DFT results

With GGA-PBEsol, we obtain for M-YTaO4 (C2/c) an average volume per atom of 12.1 A^3/atom. When YTaO4 (P2/c) is measured, the volume is 12.25 Å³/atom (diffraction).

Calculations on LaCuO2 (No. 194) (biaxially strained by +1% in the (0001) plane) with GGA-PBEsol yield an average volume per atom of 17.9 A^3/atom. In experiments on unstrained LaCuO2 (R-3m), the volume is 18.10 Å³/atom (diffraction).

With HSE, we obtain for Pd (Fm-3m) (+0.8% biaxial strain in the (110) plane) an average volume per atom of 15.0 A^3/atom. As measured, unstrained Pd (Fm-3m) has a volume of 14.75 Å³/atom (diffraction).

Calculations on V4CrMn (No. 123) with PET-OMat-S (machine-learned potential) yield an average volume per atom of 12.5 A^3/atom.

Calculations on Cd2SiGePSbAs2 (P1) with GGA-PBEsol yield an average volume per atom of 24.9 A^3/atom.

With OFR2, we obtain for BaW2O6 (No. 12) an average volume per atom of 15.0 A^3/atom.

With r²SCAN, we obtain for BaPdCdGa (R3m) an average volume per atom of 26.5 A^3/atom.

With SevenNet-0 (machine-learned potential), we obtain for LaScAg2F8 (No. 139) an average volume per atom of 14.8 A^3/atom.

Calculations on Hf2Zr2CN3 (No. 156) with HISS yield an average volume per atom of 11.9 A^3/atom.

Calculations on PtAg3 (No. 12) with r²SCAN+SOC yield an average volume per atom of 16.6 A^3/atom.

With HISS, we obtain for Sr2Pd3 (No. 71) an average volume per atom of 23.7 A^3/atom.

Calculations on CuSn (No. 11) with r²SCAN+rVV10 yield an average volume per atom of 17.9 A^3/atom. Measurements on CuSn (P63/mmc) find a volume of 19.33 Å³/atom (diffraction).

Calculations on Zr3C2 (R-3m) with r²SCAN+rVV10 yield an average volume per atom of 15.6 A^3/atom.

Calculations on Rb2VF4 (No. 139) (biaxially strained by -1% in the (001) plane) with r²SCAN+D3(BJ) yield an average volume per atom of 16.6 A^3/atom.

Calculations on rock-salt ZrN (Fm-3m) (+2.4% uniaxial strain along [001]) with HSEsol yield an average volume per atom of 11.9 A^3/atom. Experimentally, unstrained ZrN (Fm-3m) has a volume of 11.99 Å³/atom (diffraction).

Calculations on Sr2HfTe4 (No. 55) with PET-OMat-S (machine-learned potential) yield an average volume per atom of 35.6 A^3/atom.

Calculations on Ga2TeSe (No. 160) (biaxially strained by +1.5% in the (0001) plane) with r²SCAN+D3(BJ) yield an average volume per atom of 27.9 A^3/atom.

Calculations on BaGa4 (No. 139) with vdW-DF yield an average volume per atom of 25.5 A^3/atom. Experiment gives it a volume of 22.48 Å³/atom (diffraction).

With PET-MAD-S 1.6 (machine-learned potential), we obtain for HfAu4Zn (No. 65) an average volume per atom of 17.6 A^3/atom.

Calculations on Ba4SbSe2Br (No. 139) with r²SCAN yield an average volume per atom of 39.3 A^3/atom.

Calculations on Sn3Ge5 (No. 38) with GGA-PBEsol yield an average volume per atom of 27.2 A^3/atom.

Calculations on A15 Ti3Ir (Pm-3n) with MS-PBEl yield an average volume per atom of 15.6 A^3/atom. In the lab, it shows a volume of 15.64 Å³/atom (diffraction).

Calculations on Na2AgRhCl6 (No. 146) with PET-OMat-S+D3(BJ) (machine-learned potential) (remark: doubtful: it relaxed to a cell whose proportions differ from the given one's by over 8%) yield an average volume per atom of 23.4 A^3/atom.

Calculations on HgO (No. 160) with PET-OMAD-S (machine-learned potential) yield an average volume per atom of 16.8 A^3/atom. In the lab, HgO (Imm2) shows a volume of 16.13 Å³/atom (diffraction).

Calculations on Sc2NbB6 (No. 191) with LDA yield an average volume per atom of 9.2 A^3/atom.

Calculations on GaAlAs2 (No. 160) with SCAN+rVV10 yield an average volume per atom of 22.7 A^3/atom.

With r²SCAN+SOC, we obtain for BaCu2Ga (C2/m) an average volume per atom of 22.4 A^3/atom.

With r²SCAN, we obtain for CsAuZrF6 (No. 5) an average volume per atom of 22.0 A^3/atom.

With PET-OMat-S (machine-learned potential), we obtain for Sc2VZnN (P4/mmm) an average volume per atom of 15.5 A^3/atom.

With r²SCAN, we obtain for CrAs2 (No. 12) (+4.5% [001] uniaxial strain) an average volume per atom of 15.5 A^3/atom.

Calculations on InAl4As4Sb (No. 160) with r²SCANh yield an average volume per atom of 25.0 A^3/atom.

Calculations on Ga4Al2Sb3P3 (P3m1) with HISS yield an average volume per atom of 24.2 A^3/atom.